Calculated properties

In the lab, unstrained SiC (3C, F-43m) shows a smallest direct gap of 6.0 eV (298 K). According to GFN1-xTB (tight binding), 27R-carborundum in R3m ((0001)-plane biaxial strain: +1%, cell clamped out of plane) has a computed minimum direct band gap of 3.118 eV. As measured, LaLuO3 (Pnma) has an optical gap of 5.6 eV (at an unstated temperature, on a single crystal). According to DFT (r2SCAN), lanthanum lutetium oxide (LaLuO₃) in P3m1 (same cell size and shape as YLuO₃) has a computed energy gap of 4.54 eV. At the DFT (PBE) level, S1 Se1 Sn2 Te2 in Pm shows a mean atomic volume of 31.2 Å³ per atom. According to DFT (PBE), As6 Bi1 Ni8 Sb1 in Fmm2 (+3% [001] uniaxial strain, lateral dimensions fixed) has a DOS near E_F (about ±0.4 eV) of 0.638 states/eV per atom, a ΔE vs. the undeformed cell of 6.726 meV atom⁻¹ and a uniaxial normal stress (compression negative) of 4.489 GPa. At the DFT (PBE) level, Co1 Fe1 O6 Sb2 in R3 shows a largest atomic spin magnetic moment of 3.742 μ_B. At the DFT (PBEsol) level, Co1 Fe3 Pt1 in P4mm (remark: doubtful) shows a ΔH_f of -0.07 eV per atom. According to PBE+D3(BJ), Se4 V1 W1 in P6̄m2 has a magnetic moment per atom of 0.15 μB per atom. At the DFT (PBE) level, Nb3 Se8 V1 in P3m1 ([0001], [11̄00] shear strain component = +3.38%) shows a computed energy gap of 0.00 eV.